First-principles data

wurtzite Si0.5Ge0.5, biaxial ε∥ = +3.6%, (0001) plane
functional: r2SCAN
volume: 22.7 Å³/atom

ZrNbMo2 (Fm-3m)
functional: MACE-MPA-0 (machine-learned potential)
volume: 17.9 Å³/atom

ordered In0.5Al0.5N (P3m1)
functional: PBE+D3
volume: 13.0 Å³/atom

TaMo (Pm-3m)
functional: MACE-MPA-0 (machine-learned potential)
volume: 16.9 Å³/atom

Mo3Al (Pm-3m)
functional: PBE
volume: 15.6 Å³/atom

B32 lithium aluminide, uniaxial [110] strain of -2%
functional: LDA
volume: 15.1 Å³/atom

rock-salt BaO (Fm-3m)
functional: PET-OMAD-S (machine-learned potential)
volume: 20.9 Å³/atom

cubic lutetium dihydride, biaxial ε∥ = +2.25%, (001) plane
functional: r2SCAN
volume: 10.7 Å³/atom
measured: unstrained LuH2 (Fm-3m): volume = 10.62 Å³/atom (diffraction)

Ga (gallium) (Cmce)
functional: WC
volume: 19.6 Å³/atom
measured: volume = 19.47 Å³/atom (diffraction)

rock-salt lithium iodide
functional: PBEsol
volume: 25.7 Å³/atom
measured: volume = 27.00 Å³/atom (diffraction)

RhCuAl2 (Fm-3m)
functional: PBE
volume: 13.6 Å³/atom

NaAlSi (P4/nmm), at 6 GPa
functional: PET-OMAD-S (machine-learned potential)
volume: 18.2 Å³/atom
measured: NaAlSi (P4/nmm) at ambient pressure: volume = 21.03 Å³/atom (diffraction)